Simulation summary

| Crystal | Symmetry | Case | measured | Functional | Remark | Result |
|---|---|---|---|---|---|---|
| GaAlN2 | P3m1 | +2% biaxial strain in the (0001) plane, other dimensions held | - | PBEsol | - | mean electron mass 0.22 electron masses |
| orthorhombic Ti3MoN2 | #44 | -2% isotropic strain within the (100) plane | - | MACE-MPA-0 (machine-learned potential) | - | volume 12.2 Å³ per atom |
| tetragonal scandium tantalate (ScTaO4) | #119 | under uniaxial strain of -1.5% in the [100] direction | - | GLLB-SC | - | calculated band gap 5.31 eV |
| wurtzite AlAs | P63mc | +2% biaxial strain in the (0001) plane | unstrained AlAs (F-43m): smallest direct gap = 3.01 eV (300 K) | HSE06@PBE | - | calculated smallest direct gap 1.980 eV |
| monoclinic Mg4HfTiO8 | #12 | - | - | rVV10 | doubtful | mean electron mass 1.87 electron masses |
| monoclinic W4Se7S | #8 | -1% isotropic strain within the (001) plane | - | PET-OMAD-S+D3(BJ) (machine-learned potential) | - | energy relative to the unstrained cell 1.873 meV/atom; mean in-plane stress, positive in tension -1.714 GPa |
| monoclinic zirconium tetrachloride (ZrCl4) | #13 | - | volume = 27.82 Å³/atom (diffraction) | PET-MAD-S 1.6+D3(BJ) (machine-learned potential) | - | volume 27.4 Å³ per atom |
| cubic Pb2FeNbO6 | #225 | - | PbFe0.5Nb0.5O3 (alloy, rhombohedral perovskite, R3): ordered moment = 2.55 μB (polycrystal, for Fe, 4.2 K, neutron diffraction) | r²SCAN | - | largest spin moment on one atom 4.130 μB |
| tetragonal aluminum vanadate (AlVO4) | #119 | - | - | PBE | - | volume 10.4 Å³ per atom |
| monoclinic AlGa3O6 | #8 | - | - | r²SCAN+D3(BJ) | - | hole mass (harmonic mean over directions) 3.394 m_e |
| orthorhombic TaMnFe | #38 | - | - | PBEsol | - | volume 12.5 Å³ per atom |
| orthorhombic CoMn | #59 | - | - | r²SCAN | doubtful | mean Fermi velocity 2.528 10⁵ m/s |
| beta-Nb2N | P-31m | - | a = 5.267, c = 4.987 Å; Nb2N (phase not stated): density = 8.33 g/cm³ (300 K, 32.4 at.% N) | LDA | - | lattice constant a 5.236 Å; lattice constant c 4.923 Å; density 8.516 g/cm³; mean distance to the nearest neighbour 2.135 Å; shortest distance from N to its first shell of neighbours 2.134 Å; longest distance from N to its first shell of neighbours 2.138 Å |
| orthorhombic Sb2WSe6 | #41 | - | - | r²SCAN+rVV10 | doubtful: it includes the strain energy of another functional's geometry | energy of formation -0.10 eV per atom |
| BiSbSeTe2 | - | 2D sheet, +4.5% in-plane uniaxial strain perpendicular to the shortest lattice vector, other dimensions fixed | - | PBE0@PBE | - | calculated band gap 1.35 eV |
| rhombohedral YGaN2 | #166 | - | - | PBE | without LO-TO splitting | top optical phonon 568 cm⁻¹ |